According to rev-vdW-DF2, Se3Te2 [Cc] (+1.2% (001) biaxial strain) has a me* of 0.38 m₀.
According to MACE-MPA-0 (machine-learned potential), CaScZn2Ge2 [P-3m1] (remark: without LO-TO splitting) has a highest Γ-point phonon frequency of 238 1/cm.
At the DFT (LDA) level, NaFeH3 [P63/mmc] (magnetic moments in a 90° spiral) (remark: doubtful) shows a ΔE vs. the FM-start solution of 5.944 meV per Fe atom.
According to WC, CoPt3GeSi3 [Pm] has a density of states N(E) averaged over approximately EF ± 0.2 eV of 0.295 states/eV per atom.
According to PBEsol+D3, Bi7SbTe12 [Pm] has a calculated minimum direct energy gap of 0.538 eV.
At the DFT-PBEsol level, cadmium metastannate [R32] shows a ρ of 7.150 g/cc, an avg. NN distance rNN of 2.115 angstrom, a lattice parameter along the a axis of 5.581 angstrom, a c-axis lattice parameter of 14.42 angstrom and an average distance from the Cd site to its 6 nearest neighbors of 2.331 angstrom. Measurements on CdSnO3 (perovskite type, Pnma) find a density of 7.615 g/cm³ (X-ray cell volume).
At the r2SCAN+rVV10 level, Zn2CrS4 [I-42m] shows a ρ of 3.403 g/cc, an avg. NN distance rNN of 2.241 angstrom, a lattice parameter along the a axis of 5.638 angstrom, a c-axis lattice parameter of 9.546 angstrom and an average distance from the Zn site to its 4 nearest neighbors of 2.348 angstrom.
At the DFT-HSE06 level, TiAg [Pm-3m] shows an enthalpy of formation of 0.11 eV atom⁻¹. When TiAg (P4/nmm) is measured, the formation enthalpy is -3.199 kJ/mol (powder, direct synthesis calorimetry).
According to PET-OMat-S (machine-learned potential), Sc2TiAs3 [I4/mmm] has a K0 of 92 GPa.
At the SevenNet-0 (machine-learned potential) level, SrNiPdGe [P-6m2] shows an enthalpy of formation of -0.54 eV atom⁻¹.
According to DFT-r2SCAN, Ta3Co5 [Cmmm] has a longest Ta–neighbour distance in the first coordination sphere of 2.986 angstrom.
According to PBEsol+DMFT, Cu6BiSbSe8 [Amm2] (+3.6% (001) biaxial strain) (remark: doubtful: differences from other cells or methods may come from unequal k-meshes, smearings or other settings) has a maximum long-time d-shell magnetic moment in the paramagnetic phase of 0.014 μ_B, a largest unscreened (instantaneous) d-shell local moment of 0.348 μ_B and a quasiparticle mass enhancement 1/Z of 1.001.
According to DFT-PBEsol, Mo3Al4 [I4/mmm] (on the lattice of Cr3Al4) has a density of states N(E) averaged over approximately EF ± 0.2 eV of 0.637 states/eV per atom.
According to SOGGA11-X, Bi2AlS4I [C2/m] has a calculated energy gap of 3.80 eV.
According to BEEF-vdW, TiMoSnS6 [R3] (remark: doubtful: the gap is so narrow that the bands may be inverted) has a me* of 1.79 m₀.
According to PET-OMat-S (machine-learned potential), Ni5Si [P-62m] has an elastic stiffness coefficient c44 of 48.52 GPa, a νH of 0.368, a polycrystalline longitudinal sound velocity of 5.923 km/s, a polycrystalline shear wave velocity of 2.708 km/s and a Debye temperature ΘD from the average sound velocity of 412.4 K.
At the DFT-HSE06 level, Zn2HgS2Te [Imm2] shows a calculated energy gap of 1.04 eV.
At the DFT-HSE06 level, Ti2GaC [R3m] shows a K0 of 154 GPa.
At the DFT-PBEsol level, lead hafnate [R-3] shows a volume per atom of 16.6 Å³/atom. Experimentally, PbHfO3 (Pbam) has a volume of 14.12 Å³/atom (diffraction).
At the DFT-r2SCAN level, Sc4GeTe3 [Pm-3m] shows a K0 of 72 GPa.
At the DFT-r2SCAN level, RuRh2In3 [I4/mmm] (+1.5% (001) biaxial strain) shows a lattice parameter along the a axis of 4.600 angstrom, a c-axis lattice parameter of 18.97 angstrom, a ρ of 10.78 g/cc, an avg. NN distance rNN of 2.784 angstrom, a min. Rh–1NN distance of 2.782 angstrom and a longest Rh–neighbour distance in the first coordination sphere of 2.798 angstrom.
According to PET-MAD-S 1.6 (machine-learned potential), Sn4Ge2Se3Te3 [P2/m] (-0.5% (001) biaxial strain) has an E_strained − E_unstrained of 0.275 meV/atom and an average in-plane normal stress (+ tensile, − compressive) of -0.324 GPa.
At the PET-OMat-S (machine-learned potential) level, Pb3SeTe2 [I4/mmm] (at 3 GPa) shows a volume per atom of 31.6 Å³/atom.
At the DFT-r2SCAN level, magnesium hexafluorotitanate [R-3] shows a G_Hill of 31.15 GPa, a Hill-averaged Young's modulus of 57.57 GPa, an elastic stiffness coefficient c11 of 53.08 GPa, an elastic stiffness coefficient c12 of -28.59 GPa and an elastic stiffness coefficient c13 of 13.87 GPa.
At the HSE06+BSE level, C4H10 [P21/c] shows an Eb (lowest direct exciton) of 1.884 eV, a lowest optically allowed excitonic transition energy of 7.258 eV and a refractive index at 589 nm including excitonic effects of 1.602.
At the DFT-PBEsol level, Ga3AlNP3 [Amm2] shows a G_Hill of 55.56 GPa, a Hill-averaged Young's modulus of 140.2 GPa, a νH of 0.262, a Vickers hardness HV from an empirical formula of 8.390 GPa, a polycrystalline longitudinal sound velocity of 6.507 km/s and a polycrystalline shear wave velocity of 3.697 km/s.
According to rev-vdW-DF2, BiSF [P63mc] (in the unit cell of BiSeF) has a K0 of 17 GPa.
At the DFT-r2SCAN level, TiMo5NiPt [Pmm2] shows a density of states N(E) averaged over approximately EF ± 0.2 eV of 1.078 states/eV per atom.
At the DFT-PBEsol level, Cr4Ge2CN [P-3m1] (ferromagnetic (11-20) sheets with alternating magnetization) shows a calculated energy gap of 0.00 eV.
At the r2SCAN+rVV10+SOC level, GeCl3F3Si [C2/m] (at 3 GPa) shows a harmonic average of the effective mass of holes over crystal directions of 1.284 m₀.
According to rev-vdW-DF2, Ag2Se3 [Immm] has a density of states N(E) averaged over approximately EF ± 0.2 eV of 0.388 states/eV per atom.
At the DFT-HSE06 level, Li2CdSiS2Se2 [Fmm2] (remark: doubtful) shows a harmonic average of the effective mass of holes over crystal directions of 0.962 m₀.